K2MgHfO4 (C2/m), +2% uniaxial strain along [001], other dimensions held; DFT-PBE; effective mass of electrons 0.83 m_0
PbTaO3 (Pm-3m); DFT-PBEsol; calculated Eg 0.00 eV
ordered Zr0.5Ti0.5Ge (Pmmn, No. 59); rSCAN; mean density of states in a window of roughly ±0.2 eV centred on EF 0.358 states/eV per atom
B2 NiAl (Pm-3m); PET-MAD-S 1.6 (machine-learned potential); compression modulus 144 GPa; vs observed: bulk modulus = 166 GPa
CaF2-type nickel disilicide, -1.2% uniaxial strain parallel to [001]; LAK; volume 13.2 Å3/atom; vs observed: unstrained NiSi2 (Fm-3m): volume = 13.17 Å³/atom (diffraction)
F4MnO4V3 (Ama2, No. 40); PBE+U; unit-cell parameter a 12.51 Å; b-axis lattice constant 6.679 Å; c-axis length 6.639 Å
Pt3IrSi4 (Cm), -1% uniaxial strain along [001]; DFT-PBEsol; mean density of states in a window of roughly ±0.4 eV centred on EF 0.218 states/eV per atom; total energy per atom referenced to zero strain 1.061 meV/atom; uniaxial stress (tension positive) -2.291 GPa
ordered Ga0.4Al0.6P (R3m, No. 160); DFT-r2SCAN; calculated Eg 1.78 eV
GeO8Ti3 (C2, No. 5); vdW-DF-cx; calculated smallest direct gap 3.572 eV
ordered Ga0.5Sc0.5N (P3m1, No. 156); DFT (LDA); volume 12.6 Å3/atom
cesium silver oxide (CsAg3O2) (P-3m1, No. 164), -1.6% (0001) biaxial strain; DFT-PBE; total energy per atom referenced to zero strain 1.872 meV/atom; mean in-plane normal stress in the tension-positive convention -0.655 GPa
HfSi7C8 (P3m1); GFN1-xTB (tight binding); volume 11.9 Å3/atom